Simulation summary

PtSb2 in P-3m1
functional: WC
remark: doubtful: it includes the strain energy of another functional's geometry
ΔHf: -0.34 eV/atom
measured: PtSb2 (Pa-3): formation enthalpy = -161 kJ/mol (at 298 K, by direct synthesis calorimetry)

Sn2Cd2SSe3 in Pm
functional: LDA
remark: doubtful: it includes the strain energy of another functional's geometry
ΔHf: -0.43 eV/atom

cubic Laves phase LuAl2
functional: GGA-PBE
ΔHf: -0.49 eV/atom

monoclinic HfO2
functional: GGA-PBE
ΔHf: -3.47 eV/atom
measured: formation enthalpy = -1145 kJ/mol (298 K, Barin thermochemical tables)

YSc2In2N5 in R-3m
functional: GGA-PBE
ΔHf: -0.95 eV/atom

CSi2O6 in C2
functional: PBEsol+D3(BJ)
remark: doubtful: it includes the strain energy of another functional's geometry
ΔHf: -2.15 eV/atom

ZnSiN2 in R3m
functional: PET-OMAD-S+D3(BJ) (machine-learned potential)
ΔHf: -0.70 eV/atom

TaMoN2 in P-6
functional: PBE+rVV10L
remark: doubtful: it includes the strain energy of another functional's geometry
ΔHf: -0.73 eV/atom